Computed values

PET-OMat-S (machine-learned potential) predicts that ZnHgSTe in R3m has an average volume per atom of 28.2 Å³ per atom.
DFT-r2SCAN gives Mg<sub>2</sub>LaGe<sub>2</sub> in P-3m1 an average volume per atom of 25.1 Å³ per atom.
PBE+D3 gives 3C-gallium(III) phosphide (P = 1 GPa) (remark: doubtful) an average volume per atom of 20.2 Å³ per atom. Measurements on GaP (F-43m) at ambient pressure find a volume of 20.24 Å³/atom (diffraction).
DFT-r2SCAN predicts that body-centered cubic vanadium has an average volume per atom of 13.5 Å³ per atom. As measured, it has a volume of 13.88 Å³/atom (diffraction).
DFT-PBEsol gives ZnKAs in P6<sub>3</sub>/mmc (uniaxial strain ε = +0.5% along [0001]) an average volume per atom of 25.9 Å³ per atom. When unstrained ZnKAs (P63/mmc) is measured, the volume is 26.43 Å³/atom (diffraction).
DFT-PBEsol predicts that MoSi3C4 in P3m1 has an average volume per atom of 10.9 Å³ per atom.
DFT-r2SCAN predicts that potassium auride oxide in Pm-3m has an average volume per atom of 28.6 Å³ per atom. In experiments on it, the volume is 28.78 Å³/atom (diffraction).
LAK gives vacancy-ordered double perovskite cesium hexachloroplumbate(IV) an average volume per atom of 31.7 Å³ per atom. In the lab, it shows a volume of 31.39 Å³/atom (diffraction).